{"formula": "SeSnTe4Zn4", "sg": "#160", "xc": "rev-vdW-DF2", "volume [Å³/atom]": 24.2}
{"formula": "cubic perovskite lanthanum scandate", "xc": "r2SCAN+rVV10", "remark": "doubtful: it includes the strain energy of another functional's geometry", "energy of formation [eV/atom]": -3.75}
{"formula": "Ca4Se3Te", "sg": "#8", "xc": "DFT (PBE)", "volume [Å³/atom]": 38.2}
{"formula": "copper cobaltite (CuCo2O4)", "sg": "#227", "case": "+0.8% isotropic strain within the (001) plane", "xc": "DFT (PBE)", "remark": "doubtful", "density of states within about 0.4 eV of the Fermi level [states/eV per atom]": 0.620, "spin polarisation near the Fermi level [%]": -44.53}
{"formula": "LaNaO6Zr2", "sg": "#123", "xc": "DFT (PBEsol)", "volume [Å³/atom]": 13.7}
{"formula": "Hg2SeTe", "sg": "#160", "case": "using the Cd2SeTe cell parameters", "xc": "AM05", "lowest optical phonon at the zone centre (negative if imaginary) [cm⁻¹]": 15.45}
{"formula": "GaInPSb", "sg": "#25", "xc": "DFT (PBE)", "energy of formation [eV/atom]": -0.16}
{"formula": "PtSSe", "sg": "P3m1", "case": "+2% uniaxial strain along [1-100]", "xc": "PBE+D3(BJ)", "calculated band gap [eV]": 0.00}
{"formula": "Cd2ZnSe3", "sg": "I-4m2", "case": "+3% biaxial strain in the (001) plane", "xc": "DFT (PBE)", "hole mass (harmonic mean over directions) [m_e]": 0.174, "energy relative to the unstrained cell [meV/atom]": 6.856, "mean in-plane stress, positive in tension [GPa]": 1.371}
{"formula": "InAlN2", "sg": "P3m1", "case": "+1% uniaxial strain along [0001], other dimensions held", "experimental value": "Al0.5In0.5N (alloy, wurtzite, P63mc): optical gap 2.56 eV (film, sputtered on sapphire, degenerate n-type 10^20-10^21 cm-3, Burstein-Moss shifted)", "xc": "HSE06@PBE", "calculated smallest direct gap [eV]": 1.955}
{"formula": "CrO3V", "sg": "#146", "case": "using the TiVO3 cell parameters", "xc": "PBE+rVV10L", "net moment [μB/atom]": 0.49}
{"formula": "MnPdTe2", "sg": "#164", "case": "ε_[0001] = -1.5%, uniaxial", "xc": "DFT (PBE)", "net moment [μB/atom]": 0.87}
{"formula": "ZrO2", "sg": "Pca21", "case": "-2% biaxial strain in the (001) plane", "xc": "DFT (PBEsol)", "energy relative to the unstrained cell [meV/atom]": 12.94, "mean in-plane stress, positive in tension [GPa]": -9.429}
{"formula": "B4Gd2IrRh4", "sg": "#69", "xc": "PBE+U", "net moment [μB/atom]": 1.32}
{"formula": "CdSb2Si", "sg": "#123", "xc": "DFT (r2SCAN)", "remark": "doubtful: it includes the strain energy of another functional's geometry", "energy of formation [eV/atom]": 0.46}
{"formula": "PdPtSn2", "sg": "#31", "case": "+3% shear deformation between [010] and [100]", "xc": "rSCAN", "density of states within about 0.2 eV of the Fermi level [states/eV per atom]": 0.233}
{"formula": "CoNi2Si6", "sg": "Immm", "case": "+1.5% biaxial strain in the (001) plane, other dimensions held", "xc": "DFT (PBEsol)", "mean distance to the nearest neighbour [Å]": 2.321, "shortest distance from Ni to its first shell of neighbours [Å]": 2.336, "longest distance from Ni to its first shell of neighbours [Å]": 2.349}
{"formula": "MgNi4O8Sr", "sg": "#119", "case": "in the ferromagnetic phase", "xc": "PBEsol+U", "mean electron mass [m_e]": 1.42}
{"formula": "NbO8Ti2W", "sg": "#6", "xc": "DFT (PBEsol)", "shortest distance from O to its first shell of neighbours [Å]": 1.901, "longest distance from O to its first shell of neighbours [Å]": 2.071}
{"formula": "Ba3Hf2O9Zr", "sg": "#164", "xc": "DFT (r2SCAN)", "volume [Å³/atom]": 14.7}
{"formula": "BaPb3", "sg": "#166", "case": "-0.75% isotropic strain within the (0001) plane", "xc": "DFT (PBEsol)", "volume [Å³/atom]": 32.3}
{"formula": "delafossite AgN2Ta", "case": "under biaxial strain of +1% in the (11-20) plane, other dimensions fixed", "xc": "DFT (PBEsol)", "remark": "doubtful", "mean electron mass [m_e]": 0.33}
{"formula": "rock salt lithium chloride", "sg": "#225", "experimental value": "volume 17.00 Å³/atom (diffraction)", "xc": "DFT-LDA", "volume [Å³/atom]": 15.6}
{"formula": "beta-O4TeV", "xc": "PBE+U", "largest spin moment on one atom [μB]": 1.060}
{"formula": "MgO2Zn", "sg": "#156", "case": "ordered P3m1 structure with 17% unlike-atom pairs", "xc": "DFT (PBE)", "energy of formation [eV/atom]": -2.05}
{"formula": "CoO6RuSb2", "sg": "#99", "xc": "DFT-LDA", "remark": "doubtful", "energy of formation [eV/atom]": -1.19}
{"formula": "AlGaO3", "sg": "#167", "xc": "r2SCAN+rVV10", "volume [Å³/atom]": 9.1}
{"formula": "wurtzite SiGe", "sg": "P63mc", "experimental value": "Si0.5Ge0.5 (diamond-type random alloy, Fd-3m): highest zone-centre phonon 490 cm⁻¹ (film, 300 K, Raman scattering)", "xc": "DFT (r2SCAN)", "remark": "without LO-TO splitting", "top optical phonon [cm-1]": 415}
{"formula": "cubic LaTiO3", "sg": "Pm-3m", "xc": "DFT (PBEsol)", "energy of formation [eV/atom]": -3.33}
{"formula": "BrCuHgS", "sg": "#51", "case": "+1% isotropic strain within the (100) plane", "experimental value": "unstrained BrCuHgS (Pmma): volume 23.77 Å³/atom (diffraction)", "xc": "DFT-LDA", "volume [Å³/atom]": 22.4}
{"formula": "MoS4Ti", "sg": "#187", "xc": "rev-vdW-DF2", "energy of formation [eV/atom]": -1.17}
{"formula": "HfN4Nb2Ta", "sg": "#156", "xc": "DFT-LDA", "density of states within about 0.2 eV of the Fermi level [states/eV per atom]": 0.179}